## 2H-gallium arsenide
r²SCAN results
volume: 22.9 Å3/atom
expt.: GaAs (F-43m): volume = 22.59 Å³/atom (diffraction)

## bismuth chloride, freestanding sheet
rSCAN results
calculated energy gap: 3.80 eV

## chromium tantalum carbide CrTaC2 (space group P4/mmm)
revPBE results
near-Fermi-level density of states (DOS, window half-width ≈ 0.2 eV): 0.467 states/eV per atom
mean Fermi speed: 3.518 10⁵ m/s
spin polarization P close to the Fermi level: 43.55 %
shear modulus (VRH average): 180.2 GPa
VRH-averaged elastic modulus E: 440.0 GPa
elastic stiffness constant C11: 519.6 GPa

## molybdenum vanadium selenide MoVSe4 (space group P-6m2)
GGA-PBE results
remark: doubtful: it includes the strain energy of another functional's geometry
ΔEf: -0.68 eV/atom

## GeSi7 (space group Amm2)
HSE results
calculated lowest direct band-gap energy E_dir: 1.240 eV

## barium tin titanium oxide BaSnTi2O6 (space group P4/mmm)
GGA-PBEsol results
ΔEf: -2.76 eV/atom

## LiInTe2 (space group I-42d), on the lattice of LiGaTe2
PBE0@PBE results
calculated energy gap: 3.01 eV
expt.: unstrained LiInTe2 (chalcopyrite, I-42d): band gap = 1.46 eV

## HfZrGe2S8 (space group Immm)
LDA+SOC results
near-Fermi-level density of states (DOS, window half-width ≈ 0.4 eV): 0.233 states/eV per atom

## Tl5RbCl5Br (space group Pmmm), -2.4% biaxial strain in the (001) plane
GLLB-SC results
electron effective mass m*: 0.42 m_0

## Hf2N2S (space group P63/mmc)
GGA-PBEsol results
orientationally averaged effective hole mass (harmonic average): 0.426 m_0
shear modulus (VRH average): 78.46 GPa
VRH-averaged elastic modulus E: 205.5 GPa
elastic stiffness constant C11: 296.6 GPa
elastic stiffness constant C12: 167.2 GPa

## Ga5AlAs6 (space group Cm), +1% biaxial strain in the (001) plane
GFN1-xTB (tight binding) results
volume: 23.9 Å3/atom

## gallium aluminum phosphide Ga2AlP3 (space group Imm2)
GGA-PBEsol results
volume: 20.2 Å3/atom